First-principles data

double perovskite Ca₂TiSiO₆ was studied in DFT-PBEsol, where its atomic volume equals 10.1 Å^3/atom. Experimentally, it has a volume of 10.17 Å³/atom (diffraction).
Within PBE+D3(BJ), ordered NbS₀.₅Se₁.₅ (P3m1) is found to have an atomic volume of 20.6 Å^3/atom.
ordered Zr₀.₅Ti₀.₅C (Pmmn) was studied in DFT-PBEsol, where its atomic volume equals 11.2 Å^3/atom.
A15 Nb₃Ga (uniaxial strain ∥ [001]: +1.5%) was studied in DFT-PBE, where its atomic volume equals 17.4 Å^3/atom. Experiment gives unstrained Nb3Ga (Pm-3n) a volume of 17.21 Å³/atom (diffraction).
C14 HfAl₂ (P6₃/mmc) was studied in DFT-PBE, where its atomic volume equals 17.4 Å^3/atom.
In2 Mg1 O4 (I4/mmm) was studied in DFT (r2SCAN), where its atomic volume equals 11.5 Å^3/atom.
Mg2Sn3O8 (C2/m) was studied in DFT-PBEsol, where its atomic volume equals 12.5 Å^3/atom.
ordered MnNi₂In₀.₅Ga₀.₅ (R3̄m) (uniaxial strain ∥ [11̄00]: -1.2%) was studied in DFT-PBEsol, where its atomic volume equals 12.4 Å^3/atom.
sinoite (Si₂N₂O) (P = 10 GPa) was studied in DFT-PBEsol, where its atomic volume equals 10.9 Å^3/atom. Measurements on Si2N2O (Cmc21) at ambient pressure find a volume of 11.82 Å³/atom (diffraction).
Bi1 Ca6 N2 Si1 (Fm3̄m) was studied in MACE-MPA-0 (machine-learned potential), where its atomic volume equals 23.7 Å^3/atom.
wurtzite Si₀.₅Ge₀.₅ (P6₃mc) was studied in DFT-PBE, where its atomic volume equals 22.1 Å^3/atom.
Li1 Na5 Se6 (P6̄2m) (uniaxial strain ∥ [001]: +0.8%) was studied in DFT-PBEsol, where its atomic volume equals 24.5 Å^3/atom.
As1 Bi1 Ga1 In1 (R3m) was studied in r2SCAN+SOC, where its atomic volume equals 30.3 Å^3/atom.
B1 NaH was studied in PBE+D4, where its atomic volume equals 13.8 Å^3/atom. In experiments on it, the volume is 14.53 Å³/atom (diffraction).
Within PET-OMat-S (machine-learned potential), Co1 Pd1 Si1 (Amm2) is found to have an atomic volume of 13.1 Å^3/atom.
Ba3 Pb3 S16 Ta4 (C2/m) was studied in DFT-PBEsol, where its atomic volume equals 27.4 Å^3/atom.
O7 Sc2 Si1 Sn1 (Cm) was studied in SevenNet-l3i5 (machine-learned potential), where its atomic volume equals 13.3 Å^3/atom.
Cd3BeS3Se (R3m) was studied in DFT-PBEsol, where its atomic volume equals 22.3 Å^3/atom.
B2 RuAl (ε_biax = -2.4% in the (001) plane) was studied in DFT (r2SCAN), where its atomic volume equals 12.9 Å^3/atom. When unstrained RuAl (Pm-3m) is measured, the volume is 13.39 Å³/atom (diffraction).
B4 Re1 (Immm) (ε_biax = +2.25% in the (010) plane) was studied in DFT-PBE, where its atomic volume equals 8.7 Å^3/atom.
Within MACE-MPA-0 (machine-learned potential), ordered ZnZr₀.₅Ti₀.₅O₃ (C2/m) is found to have an atomic volume of 13.0 Å^3/atom.
Within DFT-PBEsol, As1 B2 Sb1 (P4̄m2) is found to have an atomic volume of 15.7 Å^3/atom.
Al3 As2 Sb1 (Cm) (ε_biax = +1% in the (001) plane) was studied in DFT-PBEsol, where its atomic volume equals 25.2 Å^3/atom.
Within DFT-PBE, Ni1 O6 Sr2 Te1 (P4/mcc) (remark: not the ground state) is found to have an atomic volume of 12.9 Å^3/atom. In experiments on Ni1 O6 Sr2 Te1 (C2/m), the volume is 12.34 Å³/atom (diffraction).